Computed values

Cd2Hg3S4Se (Imm2) | HSE06 hybrid DFT | average volume per atom 27 Å^3/atom
3R-AgGaO2 | r2SCAN meta-GGA | average volume per atom 12 Å^3/atom [expt.: AgGaO2 (Pna21): volume 13.59 Å³/atom (293 K, diffraction)]
AgCuGeS3 (Cm) | r2SCAN meta-GGA | average volume per atom 20 Å^3/atom
WAg (Pm-3m), at 12 GPa | DFT (PBEsol) | average volume per atom 15 Å^3/atom
IrSc3Zn2 (P4/mmm) | r²SCAN-L | average volume per atom 18 Å^3/atom
FePt5 (P4/mmm) | BEEF-vdW | average volume per atom 15 Å^3/atom
KTlInTiCl6 (R3), +2% biaxial strain in the (11-20) plane | r2SCAN meta-GGA | average volume per atom 30 Å^3/atom
Ag4Ga5Al (P4/mmm) | r2SCAN meta-GGA | average volume per atom 17 Å^3/atom